Calculated properties

With r²SCAN, we obtain for Sr5(PO4)3Br [No. 176] a volume of 14.8 Å³/atom. Experiment gives it a volume of 14.79 Å³/atom (293 K, diffraction).

Calculations on Ce2N2Te [No. 139] with r²SCAN yield a volume of 20.4 Å³/atom.

Calculations on Mn2IBrCl2 [R3m] with r2SCAN+U+rVV10 yield a volume of 26.6 Å³/atom.

Calculations on KCr2SnO8 [P1] with r2SCAN+U yield a volume of 15.2 Å³/atom.

With r²SCAN, we obtain for Na3BiSc2Se6 [No. 12] a volume of 24.3 Å³/atom.

With r²SCAN, we obtain for YMn4Se8 [No. 166] a volume of 24.4 Å³/atom.

With r²SCAN, we obtain for Ag2HfTeO6 [No. 225] a volume of 12.5 Å³/atom.

With r²SCAN, we obtain for YAuZn [P-62m] a volume of 20.6 Å³/atom.

With r²SCAN, we obtain for Sr3Mg2Ga4 [C2/m] a volume of 27.1 Å³/atom.

Calculations on Sr2PdAu3Al4 [No. 115] with r²SCAN yield a volume of 20.9 Å³/atom.

With r²SCAN, we obtain for Ti3MoAl [No. 63] a volume of 16.1 Å³/atom.

With r2SCAN+U, we obtain for CdMnO2Cl [No. 11] a volume of 17.7 Å³/atom.

With r2SCAN+rVV10, we obtain for AgSe2Cl [P21/c] a volume of 24.8 Å³/atom.

Calculations on Nb2Ge [No. 62] with r²SCAN yield a volume of 17.1 Å³/atom.

Calculations on YBiFe6(BO3)8 [No. 3] with r2SCAN+U yield a volume of 10.1 Å³/atom.

With r²SCAN, we obtain for Ag2CuGeS4 [Pmn21] a volume of 20.7 Å³/atom.

With r2SCAN+rVV10, we obtain for NaAgPbCl4 [No. 74] a volume of 27.0 Å³/atom.

Calculations on Y2MgPt3Si4 [No. 115] with r²SCAN yield a volume of 17.6 Å³/atom.

Calculations on LiHoSe2 [No. 166] with r²SCAN yield a volume of 22.9 Å³/atom.

Calculations on InMo6Te6 [No. 12] with r2SCAN+rVV10 yield a volume of 26.6 Å³/atom.

With r2SCAN+rVV10, we obtain for K6CrP4 [No. 186] a volume of 29.9 Å³/atom.

Calculations on BaZnSb2 [No. 139] with r2SCAN+rVV10 yield a volume of 29.7 Å³/atom.

Calculations on DyWC2 [No. 62] with r²SCAN yield a volume of 13.0 Å³/atom.

Calculations on Sr6Pd3Zn [No. 11] with r²SCAN yield a volume of 34.8 Å³/atom.

With r²SCAN, we obtain for Sr2CaPd3Pt6 [R-3m] a volume of 19.0 Å³/atom.

Calculations on LiMnPO4·H2O [Pna21] with r2SCAN+U yield a volume of 11.3 Å³/atom.

With r²SCAN, we obtain for ordered V3W0.75Mo0.25 [No. 123] a volume of 13.9 Å³/atom.

Calculations on Ca2TiPd3Sb4 [No. 115] with r²SCAN yield a volume of 22.9 Å³/atom.

With r2SCAN+rVV10, we obtain for Y3BiSe6 [No. 36] a volume of 27.1 Å³/atom.

Calculations on BaHf2N3 [Immm] with r²SCAN yield a volume of 15.4 Å³/atom.

Calculations on Rh2SeSCl2 [No. 8] with r2SCAN+rVV10 yield a volume of 20.1 Å³/atom.

Calculations on CsBiBeCl6 [No. 143] with r2SCAN+rVV10 yield a volume of 29.6 Å³/atom.